[DD-RSH-CAM with spin-orbit coupling] BaF6Si in R-3m: offset of the lowest direct gap above the band gap calculated with DD-RSH-CAM = 0.00 eV
[r²SCAN+U+rVV10] F8MnTa in Cmmm (remark: the magnetic order is undecided): maximum on-site magnetic moment = 3.19 Bohr magnetons, magnetization = 0.00 T, energetic preference for ferromagnetism over the lowest-lying alternative ordering = 0.0 meV per magnetic atom
[r2SCAN meta-GGA] ClLi3S in R3m: density ρ = 1.68 g/cm3, energy above the convex hull of competing phases = 25 meV per atom, cohesive energy E_c = 3.51 eV per atom
[r²SCANh] RuCd2H6 in Fm-3m: theoretical energy band gap = 3.9 eV
[DD-RSH-CAM with spin-orbit coupling] cotunnite-type Br2Pb: theoretical energy band gap = 4.0 eV; vs experimental value: optical gap 3.97 eV (8 K, polarized reflectance)
[PBEsol+DMFT at 600 K, paramagnetic] popovite (As2Cu5O10): max. local √⟨m_z²⟩ (DMFT) = 0.95 Bohr magnetons, largest long-lived local moment along one axis in paramagnetic DMFT = 0.9 Bohr magnetons
[HSE06 hybrid DFT] BaLiSb in Pnma: theoretical energy band gap = 1.1 eV
[r2SCAN meta-GGA] Ir2MnRhSi2 in Pm: energy above the convex hull of competing phases = 28 meV per atom, Fermi-level density of states = 0.41 per eV per atom
[HSE06 hybrid DFT] γ-CsI3Pb: theoretical E_g (direct) = 2.32 eV, theoretical band-gap energy (incl. SOC) = 1.19 eV
[r2SCAN meta-GGA] Ac2Ir2In in C2/c: average volume per atom = 26 Å^3/atom
[r²SCANh] F2Mn in P-31m: average volume per atom = 13 Å^3/atom; vs experimental value: F2Mn (P42/mnm): volume 13.10 Å³/atom (diffraction)
[r2SCAN meta-GGA] C2MgO6Pb in R-3c: average volume per atom = 12 Å^3/atom